BaZrS3 (space group Cc)
functional: HSE06 hybrid DFT
theoretical min. direct gap: 1.00 eV
theoretical band gap including spin-orbit coupling: 0.94 eV
experiment: BaZrS3 (Pnma): band gap = 1.92 eV (single crystal, 295 K, band-to-band photoluminescence); BaZrS3 (distorted perovskite, Pnma): band gap = 1.83 eV (powder, diffuse reflectance and transmittance)

Pb2MnAlO2(BO3)2 (space group P2_1/c)
functional: HSE06 hybrid DFT
theoretical min. direct gap: 3.12 eV
theoretical band gap including spin-orbit coupling: 2.99 eV